When a freestanding sheet of ZrSnSe2Te2 in #6 (1-layer-thick film) is calculated with PBE, the density of states within about 0.2 eV of the Fermi level is 0.254 states/eV per atom.
When the (001) surface of ZnSnO3 in #12 (17.7 Å slab) is calculated with PBE+D3(BJ), the electron affinity is 6.12 eV.
We ran rVV10 on ordered GeSe0.5S0.5 in #6 and found that its elastic Debye temperature is 255.7 K.
When a sheet of gamma-GaSe in R3m (2 layers) is calculated with GLLB-SC, the theoretical smallest direct gap is 2.628 eV. As measured, GaSe (R3m) has a band gap of 3.0 eV (film, doped, 2 layers, 77 K, Scanning tunnelling spectroscopy).
We ran optB88-vdW on the (010) surface of D011 NiAl3 (11.0 Å slab) and found that its work function is 3.82 eV.
When Pb4Al2TaNbO12 in #139 is calculated with PBEsol, the density is 9.223 g/cm³, the mean distance to the nearest neighbour is 2.082 Å, the lattice constant a is 5.577 Å, the lattice constant c is 15.61 Å, the mean distance from Ta to its 6 nearest neighbours is 1.976 Å and the mean distance from Nb to its 6 nearest neighbours is 1.974 Å.
When S_Sb in Al3As2Sb in #119 (1 in every 5 substituted) is calculated with r²SCAN (remark: doubtful: it includes the strain energy of another functional's geometry), the substitution energy is -0.48 eV.
We ran r²SCAN on ScNbO4 in #7 (remark: doubtful: it includes the strain energy of another functional's geometry) and found that its formation energy is -3.27 eV/atom.
We ran PBE+D3(BJ) on a sheet of HfNbSe4 in P2/m (1 layer) and found that its density of states within about 0.2 eV of the Fermi level is 0.434 states/eV per atom.
We ran PBE on neutral Rh_Co in RhCoAl2 in #123 (32-atom simulation cell) and found that its mean outward shift of the defect site's first shell of neighbours is 0.042 Å and its largest shift of a host atom is 0.042 Å.
When neutral V_Co in CoPd in #166 (32-atom simulation cell) is calculated with PBEsol, the density of states within about 0.4 eV of the Fermi level is 1.199 states/eV per atom, the spin polarisation near the Fermi level is -68.59 %, the net spin moment of the cell is 32.32 μB and the largest spin moment on one atom is 1.902 μB.
When the (100) surface of InSn2 in #4 (8.9 Å slab) is calculated with PBE, the mean distance to the nearest neighbour is 3.105 Å, the distance between the film's outermost nuclei is 8.197 Å and the shortest distance between two atoms is 3.014 Å.
We ran r²SCAN on neutral V_Cd in defect chalcopyrite CdGa2Te4 (35-atom simulation cell) (remark: doubtful) and found that its net spin moment of the cell is 0.250 μB and its largest spin moment on one atom is 0.025 μB.
When beta-CoAl is calculated with PW91, the density of states within about 0.4 eV of the Fermi level is 0.443 states/eV per atom.
We ran LAK on a freestanding sheet of BP in #187 (1-layer-thick film) and found that its theoretical band gap is 1.16 eV. Experimentally, bulk BP (F-43m) has a band gap of 2.0 eV (300 K).
When a sheet of Bi2Sb2SeTe5 in Pm (1 layer) is calculated with LDA (remark: doubtful), the ionization potential is 5.31 eV.